[GGA-PBEsol] AlGaPAs(010) surface in No. 26, 20.4 Å film: ionization energy = 5.16 eV
[LAK] PbCdSeTe in R3m, (11-20) surface, 8.5 Å film: ionization energy = 4.86 eV
[r²SCAN+rVV10] Sb2OTe2 in No. 12, two-dimensional crystal, 2 layers: ionization energy = 4.68 eV
[PBE+D3(BJ)] LiBiCl2Br2 in No. 65, two-dimensional crystal, 5 layers: ionization energy = 6.78 eV
[rev-vdW-DF2] hafnium titanate(010) surface in No. 18, 7.6 Å film: ionization energy = 6.73 eV
[GGA-PBE] GaAlB2N4(010) surface in No. 8, 5.7 Å film: ionization energy = 5.42 eV
[DFT-LDA] α-calcium difluoride(311) surface, 9.7 Å film: ionization energy = 7.73 eV; vs experiment: CaF2 (Fm-3m): ionisation energy 11.96 eV (printed as work function, Fermi energy plus half the gap)
[GGA-PBE] Sr2HfO4(010) surface in No. 55, 5.2 Å film: ionization energy = 4.04 eV
[HSE06@PBE] GaBP2(11-20) surface in No. 156, 5.3 Å film: ionization energy = 5.74 eV
[DFT-LDA] γ-gallium monoselenide in No. 160, two-dimensional crystal, 1 layer: ionization energy = 6.08 eV; vs experiment: GaSe (phase not stated): ionisation energy 5.4 eV
[r²SCAN+D4] Mg3ZnO4 in P3m1, (11-20) surface, 4.9 Å film: ionization energy = 5.60 eV
[GGA-PBEsol] B2 caesium chloride(110) surface, 8.6 Å film: ionization energy = 5.41 eV; vs experiment: CsCl (Pm-3m): ionisation energy 7.71 eV (photoelectric threshold)
[HSE06 hybrid DFT] CuGaBr4 in No. 10, two-dimensional crystal, 1 layer: ionization energy = 6.25 eV
[GGA-PBEsol] corundum-type gallia(0001) surface, 6.7 Å film: ionization energy = 7.21 eV
[r2SCAN meta-GGA] Cd3Se2Te(10-10) surface in No. 186, 3.8 Å film: ionization energy = 5.55 eV
[HSE06@PBE] 3R-tungsten(IV) sulfide in No. 160, two-dimensional crystal, 1 layer: ionization energy = 5.87 eV; vs experiment: WS2 (R3m): ionisation energy 5.74 eV (film, 1 layer)